First-principles data

Formula; Symmetry; Functional; Remark; Computed Eg [eV]; experimental value
V2Te2O9; Fdd2; DD-r2SCANH with spin-orbit coupling; -; 4.1; optical gap 2.0 eV (roughly, from the cutoff near 620 nm, at an unstated temperature, by optical transmission, on a single crystal)
triclinic La12Sn5S28; P1; HSE06; -; 2.4; -
Ge19Sb4I4; P-43n; HSEsol; -; 1.8; Ge19Sb4I4 (phase not stated): band gap 1.16 eV (298 K)
Bi4Ta2O11; P-1; HSE06; -; 4.1; -
monoclinic Ca3Si2As4; P21/c; HSE06; -; 1.4; -
Nd2O2(O2); C2/m; HSE06; 4f levels left out; 5.3; -
rhombohedral Ge3Te4; R-3m; r2SCAN+rVV10; -; 0.0; -
NbNiB3; Cmcm; PBEsol; -; 0.0; -